Simulation summary

[DFT-r2SCAN] o-zirconium(IV) nitride: shear modulus = 97 GPa, Young's modulus = 250 GPa; vs lab value: Zr3N4 (Pnma): Young's modulus = 171.5 GPa (film, mean of five paired hardness and modulus readings)
[DFT-r2SCAN] Sc5C3As (space group Cmcm): formation energy = -0.9 eV per atom
[r2SCAN+U+rVV10] Fe2O(SO4)2 (space group C2/m): bulk modulus = 72 GPa
[r2SCAN+U] Cu6B12O25 (space group P1): formation energy = -2.1 eV per atom
[DFT-r2SCAN] vanadium monosulfide (space group P63/mmc): largest atomic moment = 2.22 μB, magnetisation = 0.00 T, lead of parallel spins over the best other order = -353 meV per magnetic atom
[r2SCAN+rVV10] NbFeNiAs (space group Cmcm): volume = 14 Å³ per atom
[DFT-r2SCAN] Li5BiO (space group P21): magnetic moment = 0.0 μB per atom
[DFT-HSE06] BaRh2SiS6 (space group P-1): calculated band gap = 2.1 eV
[DFT-r2SCAN] Ni4Si3 (space group I-43d): volume = 12 Å³ per atom
[r2SCAN+U] Ca3Co3Fe2O12 (space group Pm): volume = 10 Å³ per atom
[r2SCAN+U] CuInO3 (space group R3c): volume = 11 Å³ per atom
[DFT-r2SCAN] CuGe3 (space group Cmcm): magnetic moment = 0.0 μB per atom